{"compound": "MnP-type iridium monosilicide", "system": "(010) surface plane, 6.5 Å thick layer", "method": "HSE06", "work function [eV]": 4.87, "experiment": "IrSi (Pnma): work function 5.08 eV (photoemission in UHV)"}
{"compound": "Nb₄Co₄Si₃Ge", "space_group": "P-43m", "method": "HSEsol", "remark": "doubtful: it includes the strain energy of another functional's geometry", "ΔE_mix vs. F-43m NbCoGe and F-43m NbCoSi [meV per atom]": 0.481}
{"compound": "Y₄HfRh₅", "space_group": "P4/mmm", "method": "r2SCAN", "average volume per atom [Å³/atom]": 19.4}
{"compound": "MgRhCoSi", "space_group": "F-43m", "system": "(110) surface plane, 4.1 Å thick layer", "method": "vdW-DF3-opt2", "density of states N(E) averaged over approximately E_F ± 0.2 eV [states/eV per atom]": 0.895}